First-principles data

r²SCAN+D3(BJ) run on CH3N3O2S (P-1), at 0.5 GPa (remark: without LO-TO splitting) finished: highest phonon wavenumber at q = 0 (without LO–TO splitting) = 3184 1/cm
PBEsol run on GeTiO3 (P4mm), on the lattice of GeZrO3 finished: 50th-percentile optical transition energy = 5.729 eV
WC run on Hf5Pd (Cmmm) finished: DOS near EF (about ±0.2 eV) = 1.219 states/eV per atom
r²SCAN+D3(BJ) run on C6H2B2Cl2O4 (P-1), at 2 GPa finished: atomic volume = 11.3 Å³/atom; vs experimental value: C6H2B2Cl2O4 (P-1) at ambient pressure: volume 13.04 Å³/atom (100 K, diffraction)
PBEsol+DMFT run on Cr3S4 (R-3), at 4 GPa finished: largest local d moment surviving at long times in the paramagnet = 0.322 μ_B, max. instantaneous d moment = 1.969 μ_B, effective mass enhancement = 1.286
PET-MAD-S 1.6 (machine-learned potential) run on W3NbAl2N2 (P3m1) (remark: without LO-TO splitting) finished: highest phonon wavenumber at q = 0 (without LO–TO splitting) = 627 1/cm
WC run on TiMnGaC (P-6m2) finished: total magnetic moment per atom = 0.24 μB per atom
PBEsol run on Sc4CoCu3 (P4/mmm), -3.6% biaxial strain in the (001) plane finished: a-axis lattice constant = 3.048 Å, lattice parameter c = 13.45 Å, ρ_calc = 5.707 g/cc, average nearest-neighbor distance ⟨dNN⟩ = 2.716 Å, shortest Co–neighbor distance in the first coordination shell = 2.652 Å, maximum first-shell Co–neighbour separation r_max = 2.652 Å
optPBE-vdW run on FeCo2Ni9 (P4/mmm), at 2 GPa finished: theoretical band gap = 0.00 eV
r²SCAN run on LaPtAlO6 (P312) finished: a-axis lattice constant = 5.075 Å, lattice parameter c = 5.214 Å, ρ_calc = 6.525 g/cc, average nearest-neighbor distance ⟨dNN⟩ = 1.962 Å, shortest La–neighbor distance in the first coordination shell = 2.431 Å, maximum first-shell La–neighbour separation r_max = 2.431 Å
r²SCAN run on Cd4MgHgSe4Te2 (Pmm2) finished: atomic volume = 30.6 Å³/atom
PBEsol run on CsRb3P2I10 (Pmm2) finished: atomic volume = 43.4 Å³/atom
PBEsol run on wolframite-type indium tantalate finished: onset energy of strong light absorption (abs. coeff. 10/μm) = 4.087 eV, reflectivity R(λ = 589 nm) = 16.47 %, index of refraction at 589 nm = 2.366, extinction coefficient k at 589 nm = 0.000, index of refraction at 193 nm = 1.913
rVV10 run on C14H10N4O4 (P-1), -1.6% uniaxial strain along [100] finished: total energy per atom referenced to zero strain = 0.074 meV/atom, uniaxial normal stress (compression negative) = -0.176 GPa
HSE06 run on FeCuC5N6O (I4mm), +1.6% biaxial strain in the (110) plane, other dimensions held finished: largest single-site spin moment (m_max) = 0.780 μ_B, total energy per atom referenced to zero strain = 2.225 meV/atom, average in-plane stress (tensile positive) = 1.337 GPa
HSE06 run on SnZnTe2 (P63mc) finished: theoretical band gap = 0.57 eV
HSE06 run on Sn3HfO8 (C222), on the lattice of Sn3GeO8 finished: theoretical direct band gap = 5.020 eV, direction-averaged hole mass mh (harmonic mean) = 1.863 m₀, G_Hill = 45.25 GPa, Young's modulus (Voigt–Reuss–Hill average) = 127.4 GPa, νH = 0.408, isotropic aggregate VP = 6.341 km s⁻¹
r²SCAN run on Rb3ReH6 (Fm-3m), on the lattice of Cs3ReH6 finished: DOS near EF (about ±0.2 eV) = 0.638 states/eV per atom, spin polarization P close to the Fermi level = -100 %, largest single-site spin moment (m_max) = 1.941 μ_B
PBEsol+SOC run on L10 CoPt (P4/mmm), +1.5% biaxial strain in the (001) plane finished: DOS near EF (about ±0.2 eV) = 1.228 states/eV per atom, largest single-site spin moment (m_max) = 1.820 μ_B, magnitude of the largest atomic orbital magnetic moment = 0.091 μ_B; vs experimental value: CoPt (P4/mmm): ordered moment 1.7 μB (for Co, on a powder)
PBEsol run on In4P2NSb (Pmm2) finished: G_Hill = 27.92 GPa, Young's modulus (Voigt–Reuss–Hill average) = 73.40 GPa, νH = 0.315, HV (empirical estimate) = 4.216 GPa, isotropic aggregate VP = 4.287 km s⁻¹, polycrystalline transverse sound velocity = 2.230 km s⁻¹
r²SCAN+D3(BJ) run on C8H28F6N2O4V2 (P-1), at 1 GPa finished: atomic volume = 8.1 Å³/atom
rev-vdW-DF2 run on arsenic triselenide (C2/m), +2% uniaxial strain along [010], other dimensions held finished: total energy per atom referenced to zero strain = 2.858 meV/atom, uniaxial normal stress (compression negative) = 1.981 GPa
HSE06+BSE run on ZnHfF6 (P-31c) finished: binding energy of the lowest Q = 0 exciton = 2.309 eV, lowest dipole-allowed exciton energy = 6.404 eV, n at 589 nm including e–h interaction = 1.547
HSE06+D3 run on NaTlBr2Cl2 (Cm) finished: ρ_calc = 4.356 g/cc, average nearest-neighbor distance ⟨dNN⟩ = 2.653 Å, a-axis lattice constant = 13.82 Å, unit-cell parameter b = 4.092 Å, lattice parameter c = 7.034 Å, β angle of the conventional unit cell = 118.6 °
r²SCAN run on MgGa2SiAs4 (C2) finished: energy relative to the I-42m ordering = 22.82 meV/atom
MS-B86bl run on CaIn5O8 (F-43m), at 10 GPa finished: DOS near EF (about ±0.4 eV) = 0.081 states/eV per atom
r²SCAN+rVV10 run on RhAg2Cu2Al5 (Cm) finished: atomic volume = 15.2 Å³/atom
SevenNet-l3i5 (machine-learned potential) run on Nb5MoPt4 (P4/mmm) finished: atomic volume = 17.1 Å³/atom
PBEsol run on Hf6N6TeS2 (P-31m) finished: ρ_calc = 10.13 g/cc, average nearest-neighbor distance ⟨dNN⟩ = 2.249 Å, a-axis lattice constant = 6.220 Å, lattice parameter c = 6.589 Å, ⟨d⟩ from the Hf site to its 4 NNs = 2.127 Å
SevenNet-0 (machine-learned potential) run on CePtPO (P4/nmm), at 16 GPa finished: atomic volume = 15.0 Å³/atom
r²SCAN run on Cd4SeTeS2 (Amm2), +0.8% biaxial strain in the (100) plane finished: a-axis lattice constant = 4.299 Å, unit-cell parameter b = 8.731 Å, lattice parameter c = 12.29 Å, ρ_calc = 5.186 g/cc, average nearest-neighbor distance ⟨dNN⟩ = 2.615 Å, shortest Se–neighbor distance in the first coordination shell = 2.671 Å
PET-OMat-S (machine-learned potential) run on Hf2TiCr3C2 (P3m1) finished: K0 = 148 GPa